ZrV2S4Se2 (space group P-3m1), -2.25% biaxial strain in the (0001) plane
functional: r2SCAN+rVV10
volume: 19.8 Å³/atom

hexagonal GaTe (space group P63/mmc), +2.4% uniaxial strain along [1-100], other dimensions held
functional: r2SCAN+D3(BJ)
mean nearest-neighbour distance: 2.552 Å
shortest Te–neighbor distance in the first coordination shell: 2.674 Å
largest Te–ligand distance in the first coordination shell: 2.690 Å

Ga2TeSe (space group P-6m2), -1.2% uniaxial strain along [11-20]
functional: r2SCAN+D3(BJ)
volume: 27.2 Å³/atom

Ta3ZrW2 (space group P4/mmm, No. 123), +3% uniaxial deformation along [001]
functional: r2SCAN
length of lattice vector a: 3.228 Å
c-axis lattice parameter: 10.49 Å
density ρ: 15.22 g/cm^3
mean nearest-neighbour distance: 2.817 Å
shortest Ta–neighbor distance in the first coordination shell: 2.754 Å
largest Ta–ligand distance in the first coordination shell: 3.228 Å

C2HgN2S2 (space group C2/m, No. 12)
functional: optPBE-vdW
remark: without LO-TO splitting
maximum zone-center phonon frequency (no LO-TO splitting): 2102 cm-1
experiment: highest zone-centre phonon = 2112 cm⁻¹ (Raman spectroscopy)

CaSnZnSb2 (space group Cmc21, No. 36)
functional: HSE06
E_f: -0.40 eV atom⁻¹

YMo2B6 (space group P6/mmm, No. 191)
functional: optB88-vdW
density of states N(E) averaged over approximately EF ± 0.2 eV: 0.473 states/eV per atom

Be2Cd2STe3 (space group Pmm2, No. 25)
functional: HISS
computed E_gap: 2.27 eV

Hf4ZrS9Te (space group P3m1, No. 156), +3% uniaxial deformation along [11-20]
functional: rVV10
density of states N(E) averaged over approximately EF ± 0.4 eV: 0.219 states/eV per atom
elastic strain energy: 7.040 meV per atom
stress along the uniaxial loading direction (positive for tension): 3.225 GPa

hexagonal Co3N, ε_biax = -2.25% in the (11-20) plane
functional: PBEsol
volume: 9.0 Å³/atom

Ba2InAlO5 (space group Imma)
functional: PBEsol
remark: without LO-TO splitting
maximum zone-center phonon frequency (no LO-TO splitting): 807 cm-1

Ba2CrNbS4O2 (space group I4/mmm)
functional: HISS
remark: not the ground state
max. Γ phonon freq. (computed cell): 747.0 cm-1
maximum local spin moment: 2.679 μB